CoRh (P-6m2) by PBE -> mean atomic volume 12.8 Å³/atom
LiAgF$_2$ (Cm) by PET-MAD-S 1.6 (machine-learned potential) -> formation energy from the elements -2.13 eV atom⁻¹
BaCaSn2O6 (P4/mmm) by r²SCAN -> mean atomic volume 13.5 Å³/atom
Hf$_2$Zr$_2$NbN$_5$ (I4/mmm), +2% isotropic strain within the (110) plane by PBE -> lattice parameter along the a axis 3.223 Å, cell length c 23.25 Å, density ρ 9.664 g/cm3, mean distance to the closest neighbouring atom 2.242 Å, shortest center-to-vertex distance in the N coordination polyhedron 2.222 Å, maximum first-shell bond length around nitrogen 2.394 Å
ordered Al$_{0.5}$Ga$_{0.5}$As (Pmn2$_1$) by PBEsol -> E − E(Pm ordering) 0.090 meV per atom
ZrMoSe$_3$Te (P3m1), -2.4% isotropic strain within the (0001) plane by r²SCAN+rVV10 -> lattice parameter along the a axis 3.438 Å, cell length c 13.65 Å, density ρ 6.559 g/cm3, mean distance to the closest neighbouring atom 2.640 Å, shortest center-to-vertex distance in the Te coordination polyhedron 2.929 Å, maximum first-shell bond length around tellurium 2.929 Å
InGaN2 (P3m1), -3% uniaxial strain along [1-100] by HSE06@PBE -> theoretical E$_g$ 1.01 eV [experimental value: In0.5Ga0.5N (alloy, wurtzite, P63mc): band gap 1.75 eV (film, 295 K, optical absorption)]
ordered W$_{0.5}$Mo$_{0.5}$Se$_2$, nanosheet, in-plane uniaxial ε = +0.75%, ⊥ shortest lattice translation by PBEsol -> ionization potential (IP) 5.26 eV
BaSrZrTiO$_6$ (F$\bar{4}$3m), ε$_{biax}$ = +2% in the (001) plane, all other strains zero by PBE -> E(ε) − E(0) 12.32 meV per atom, average in-plane normal stress (+ tensile, − compressive) 6.850 GPa
Cs$_3$Cl$_2$Br (Immm), uniaxial strain ε = -2.4% along [100] by PBE -> conduction-band effective mass 0.41 m0
FeCoNi2 (Pmm2), -0.5% uniaxial strain along [001] by LDA -> mean atomic volume 10.2 Å³/atom
V$_3$WO$_8$ (Cmmm) by PET-OMat-S (machine-learned potential) -> bulk elastic modulus 191 GPa
InGaSSe, sheet, -0.5% biaxial strain in its plane by r²SCAN -> electron affinity (EA) 4.05 eV
ordered Ga$_{0.25}$Al$_{0.75}$Sb (P$\bar{4}$m2), at 2 gigapascals by HSE06@PBE -> theoretical E$_g$ 1.54 eV
LiEuBi (Pnma) by PBE+U -> largest on-site spin moment 6.750 μ_B
Na$_2$H$_3$ (R$\bar{3}$c) by PBEsol -> density ρ 1.228 g/cm3, mean distance to the closest neighbouring atom 2.219 Å, lattice parameter along the a axis 6.070 Å, cell length c 12.46 Å, average H-site bond length (4 nearest neighbors) 2.283 Å
rock-salt PbSe, -1% isotropic strain within the (001) plane by GW (G₀W₀@LDA) -> theoretical E$_g$ 0.36 eV [experimental value: unstrained PbSe (cubic, Fm-3m): band gap 0.27 eV (300 K)]
ScGa$_2$AlO$_6$ (R3) by PBEsol -> conduction-band effective mass 0.37 m0
Fe (I4/mmm), +0.8% uniaxial strain along [100] by PBE -> net magnetization 0.00 Bohr magnetons per atom [experimental value: Fe (bct, I4/mmm): saturation moment per atom 2.2 μB (40 K, 0.8 nm film on MgO(001), Au capped, polarised neutron reflection)]
TiW$_3$ (P2/m) by PBEsol -> DOS near E$_F$ (about ±0.2 eV) 0.849 states/eV per atom
Mg$_2$SnCdO$_4$ (Cm), cell parameters taken from Mg$_2$SnGeO$_4$ by PBEsol -> mean distance to the closest neighbouring atom 2.071 Å, average Cd-site bond length (4 nearest neighbors) 2.218 Å
ordered Sn$_{0.25}$Si$_{0.75}$O$_2$ (P2/m), uniaxial strain ε = +0.75% along [001] by r²SCAN -> mean atomic volume 8.8 Å³/atom
In2Au2O3S3 (C2) by r²SCAN -> theoretical E$_g$ 0.70 eV
LaMnMg$_2$ (P4/mmm), cell parameters taken from LaMnAl$_2$ by PBE -> net magnetization 0.72 Bohr magnetons per atom